r2SCAN+D4 gives γ-Ag3SI a cell volume per atom of 23.1 Å3/atom. As measured, Ag3SI (R3) has a volume of 23.27 Å³/atom (diffraction). the Hubbard-I limit (on PBEsol, with multiplets scaled to measurement) predicts that Eu2Ti2O7 (C2/m) has an ECT (VB → 4f) of 3.48 eV and a rare-earth valence (Hubbard-I) of 3. r2SCAN gives Ti3Ni2Si (Fd-3m) an E_form of -0.60 eV atom⁻¹. HSE06 predicts that CsRbV2H6 (P-6m2) has a calculated energy band gap of 3.62 eV. HSE06 predicts that Li6BN3 (R-3m) has a cell volume per atom of 9.5 Å3/atom. r2SCAN predicts that Hf3Pb (R3m) has a net spin moment of 0.00 Bohr magnetons per atom. r2SCAN+U predicts that KTiO2 (I-4) has a net spin moment of 0.25 Bohr magnetons per atom. r2SCAN+U gives TlFe(SO4)2 (C2/m) a maximum spin polarization of the current over all directions of 0.0 %, a largest altermagnetic band splitting of 0.00 eV and a mean altermagnetic spin-splitting energy ⟨ΔE⟩ of 0.000 eV. HSEsol gives Hg2SnSe4 (I-4) an E_form of -0.36 eV atom⁻¹. r2SCAN predicts that YMn4B4 (P42/nmc) has a cell volume per atom of 10.7 Å3/atom. r2SCAN+rVV10 gives Ca3Fe2Ir2O12 (P1) a crystal density of 6.18 g/cm3, a formation energy with respect to competing phases of 57 meV per atom and an atomization energy per atom of 5.33 eV atom⁻¹. PBE predicts that Sc2Ir5SiB2 (P4/mbm) has a cell volume per atom of 13.3 Å3/atom. In experiments on it, the volume is 13.06 Å³/atom (diffraction). r2SCAN gives Hg2AuGaO4 (P2/m) an E_form of -0.73 eV atom⁻¹. r2SCAN gives LiOs2P2 (I4/mmm) a formation energy with respect to competing phases of 50 meV per atom and a D(EF) of 0.55 per eV per atom. r2SCAN+rVV10 gives Cr2S2BrCl (P3m1) an E_form of -1.15 eV atom⁻¹. PBE predicts that SrRe2P2 (I4/mmm) has an E_form of -0.49 eV atom⁻¹. r2SCAN+D4 predicts that (HClO)2(Cl2) (P21/c) has a net spin moment of 0.00 Bohr magnetons per atom. DD-r2SCANH gives stishovite (SiO2) a smallest vertical gap relative to the band gap Eg, both from DD-r2SCANH of 0.00 eV. r2SCAN gives Li2SrEuF6 (Fm-3m) a cell volume per atom of 11.1 Å3/atom. r2SCAN+D4 predicts that AgBi3S5 (P63/mcm) has a cell volume per atom of 21.9 Å3/atom. When AgBi3S5 (C2/m) is measured, the volume is 24.56 Å³/atom (293 K, diffraction). r2SCAN predicts that MnCo3 (Pm-3m) has a crystal density of 8.21 g/cm3, an atomization energy per atom of 4.32 eV atom⁻¹ and a D(EF) of 0.82 per eV per atom. r2SCAN predicts that BaAl2 (P4/nmm) has a net spin moment of 0.00 Bohr magnetons per atom. PBE gives TmRh4B4 (P42/nmc) (remark: 4f moments left out) a net spin moment of 0.00 Bohr magnetons per atom. PBE predicts that TiMnNi2Sb2 (I-42d) has a crystal density of 7.33 g/cm3, a formation energy with respect to competing phases of -47 meV per atom and an atomization energy per atom of 4.40 eV atom⁻¹.